| Formula | Space group | Case | Theory | Result | experiment |
|---|---|---|---|---|---|
| YbOCl | R-3m | -1% uniaxial strain along [11-20] | r2SCAN+D3(BJ) | atomic volume 17.9 Å3/atom | - |
| lead magnesium zinc telluride (PbMg2ZnTe4) | Pmm2 | on the lattice of HgMg2ZnTe4 | HSE06 hybrid DFT | calculated E_g^dir 1.985 eV | - |
| SrPb2SnTe4 | P4/mmm | - | vdW-DF-cx | electron effective mass 0.13 m_e | - |
| NiAs-type PtSn | P63/mmc | - | PET-OMat-S (machine-learned potential) | atomic volume 20.8 Å3/atom | volume = 19.81 Å³/atom (diffraction) |